Simulation summary

CoNi3Si8 (C2/m, #12), under uniaxial strain of +0.5% in the [010] direction by DFT-PBEsol -> lattice parameter along the a axis 12.56 Å, b 3.812 Å, unit-cell parameter c 6.534 Å, ρ_calc 4.962 g/cm³, avg. NN distance r_NN 2.302 Å, shortest Ni–neighbor distance in the first coordination shell 2.302 Å
ZrSnSe2Te2 (P2/m, #10) by PBE+D3(BJ) (remark: doubtful) -> lattice parameter along the a axis 6.754 Å, angle β between the conventional lattice vectors a and c 109.3 °
TiWN (P31m, #157), (0001)-plane biaxial strain: -2.4% by DFT-PBE -> lattice parameter along the a axis 5.016 Å, unit-cell parameter c 4.913 Å, ρ_calc 11.44 g/cm³, avg. NN distance r_NN 2.067 Å, shortest W–neighbor distance in the first coordination shell 2.060 Å, maximum first-shell bond length around tungsten 2.098 Å
TaWTi2Si4 (Pmm2, #25) by DFT-PBEsol -> lattice parameter along the a axis 3.005 Å, b 8.060 Å, unit-cell parameter c 4.900 Å, ρ_calc 8.016 g/cm³, avg. NN distance r_NN 2.609 Å, shortest Ti–neighbor distance in the first coordination shell 2.602 Å
AuAg2Bi2 (Cmce, #64), at p = 1 GPa by DFT (r2SCAN) -> lattice parameter along the a axis 10.74 Å, b 8.697 Å, unit-cell parameter c 4.972 Å, ρ_calc 11.88 g/cm³, avg. NN distance r_NN 2.911 Å, shortest Ag–neighbor distance in the first coordination shell 2.846 Å
In5GaN6 (P3m1) by DFT (r2SCAN) -> lattice parameter along the a axis 3.491 Å, unit-cell parameter c 16.99 Å, ρ_calc 6.741 g/cm³, avg. NN distance r_NN 2.105 Å, shortest In–neighbor distance in the first coordination shell 2.139 Å, maximum first-shell bond length around indium 2.187 Å
Ni20Sn3C6 (Fm-3m, #225) by DFT-PBE -> lattice parameter along the a axis 10.58 Å
TaMoSe4 (P-6m2, #187), (0001)-plane biaxial strain: +1% by PBE+D3(BJ) -> lattice parameter along the a axis 3.396 Å, unit-cell parameter c 12.36 Å, ρ_calc 7.976 g/cm³, avg. NN distance r_NN 2.567 Å, shortest Ta–neighbor distance in the first coordination shell 2.587 Å, maximum first-shell bond length around tantalum 2.587 Å
InGa2P3 (Cm, #8), under uniaxial strain of +2.25% in the [100] direction by DFT-PBEsol -> lattice parameter along the a axis 14.94 Å, b 3.917 Å, unit-cell parameter c 9.377 Å, ρ_calc 4.368 g/cm³, avg. NN distance r_NN 2.388 Å, shortest Ga–neighbor distance in the first coordination shell 2.346 Å
Sn2GeSi (R3m), +1.2% uniaxial strain along [11-20] by DFT-PBE -> lattice parameter along the a axis 4.307 Å, unit-cell parameter c 21.58 Å, ρ_calc 4.817 g/cm³, avg. NN distance r_NN 2.614 Å, shortest Ge–neighbor distance in the first coordination shell 2.578 Å, maximum first-shell bond length around germanium 2.685 Å
BaSn2PAs (P4mm, #99), at p = 1.5 GPa by DFT (r2SCAN) -> lattice parameter along the a axis 5.099 Å, unit-cell parameter c 6.300 Å, ρ_calc 4.873 g/cm³, avg. NN distance r_NN 2.759 Å, shortest Ba–neighbor distance in the first coordination shell 3.036 Å, maximum first-shell bond length around barium 3.264 Å
Hf3Nb2Mo3N8 (Pm, #6), under uniaxial strain of +3% in the [100] direction by DFT-PBEsol -> lattice parameter along the a axis 5.206 Å, b 2.915 Å, unit-cell parameter c 11.42 Å, ρ_calc 10.74 g/cm³, avg. NN distance r_NN 2.204 Å, shortest Hf–neighbor distance in the first coordination shell 2.228 Å
Zn3S2Se (Imm2, #44), (010)-plane biaxial strain: -1% by DFT-PBEsol -> lattice parameter along the a axis 3.816 Å, b 11.66 Å, unit-cell parameter c 5.394 Å, ρ_calc 4.695 g/cm³, avg. NN distance r_NN 2.331 Å, shortest Zn–neighbor distance in the first coordination shell 2.315 Å
ZrPdSe4 (P2/m, #10), under uniaxial strain of +1.2% in the [001] direction by rev-vdW-DF2 -> lattice parameter along the a axis 5.845 Å, b 3.766 Å, unit-cell parameter c 6.190 Å, ρ_calc 6.261 g/cm³, avg. NN distance r_NN 2.600 Å, shortest Se–neighbor distance in the first coordination shell 2.556 Å
SnZnTe2 (P-6m2, #187) by PBE+D3(BJ) -> lattice parameter along the a axis 4.268 Å, unit-cell parameter c 17.49 Å, ρ_calc 5.288 g/cm³, avg. NN distance r_NN 2.763 Å
tin antimonide (SnSb) (P6/mmm, #191), at p = 6 GPa by DFT (r2SCAN) -> lattice parameter along the a axis 3.159 Å, unit-cell parameter c 5.961 Å, ρ_calc 7.752 g/cm³, avg. NN distance r_NN 2.981 Å, shortest Sb–neighbor distance in the first coordination shell 2.981 Å, maximum first-shell bond length around antimony 3.159 Å; vs lab value: SnSb (B1, Fm-3m) at ambient pressure: density = 6.94 g/cm³
Mg2TiSiO6 (R3, #146) by DFT-PBEsol -> lattice parameter along the a axis 4.922 Å, unit-cell parameter c 13.56 Å, ρ_calc 3.861 g/cm³, avg. NN distance r_NN 1.858 Å, shortest Ti–neighbor distance in the first coordination shell 1.886 Å, maximum first-shell bond length around titanium 2.047 Å
Hf2NiCu (Amm2), -0.5% biaxial strain in the (001) plane by DFT-PBEsol -> lattice parameter along the a axis 4.046 Å, b 3.210 Å, unit-cell parameter c 9.856 Å, ρ_calc 12.44 g/cm³, avg. NN distance r_NN 2.604 Å, shortest Cu–neighbor distance in the first coordination shell 2.546 Å
ordered Sn0.4Si0.6C (Cm, #8) by DFT-PBE -> lattice parameter along the a axis 10.87 Å, b 3.282 Å, unit-cell parameter c 8.097 Å, ρ_calc 5.026 g/cm³, avg. NN distance r_NN 1.951 Å, angle β between the conventional lattice vectors a and c 119.2 °
TiNbGe4 (F222, #22), at p = 5 GPa by DFT (r2SCAN) -> lattice parameter along the a axis 4.954 Å, b 8.548 Å, unit-cell parameter c 8.755 Å, ρ_calc 7.728 g/cm³, avg. NN distance r_NN 2.603 Å, shortest Ti–neighbor distance in the first coordination shell 2.619 Å
monoclinic hafnium oxide (P21/c, #14) by DFT-PBEsol -> lattice parameter along the a axis 5.099 Å, b 5.174 Å, unit-cell parameter c 5.265 Å, ρ_calc 10.21 g/cm³, avg. NN distance r_NN 2.073 Å, angle β between the conventional lattice vectors a and c 99.59 °; vs lab value: a = 5.116, b = 5.172, c = 5.295 Å (on the paper's own axes), density = 10.3 g/cm³ (monoclinic, powder)
Fe3Co5B4 (Amm2, #38), under uniaxial strain of +1% in the [010] direction by DFT-PBE -> lattice parameter along the a axis 7.117 Å, b 4.255 Å, unit-cell parameter c 7.008 Å, ρ_calc 7.909 g/cm³, avg. NN distance r_NN 2.100 Å, shortest Fe–neighbor distance in the first coordination shell 2.142 Å
ordered Sn0.5Ge2.5C (P3m1, #156) by r2SCAN+rVV10 -> lattice parameter along the a axis 3.819 Å, unit-cell parameter c 12.48 Å, ρ_calc 5.327 g/cm³, avg. NN distance r_NN 2.194 Å
GaAlAsSb (P3m1, #156) by DFT-PBEsol -> lattice parameter along the a axis 4.175 Å, unit-cell parameter c 6.882 Å, ρ_calc 4.688 g/cm³, avg. NN distance r_NN 2.521 Å, shortest Sb–neighbor distance in the first coordination shell 2.606 Å, maximum first-shell bond length around antimony 2.646 Å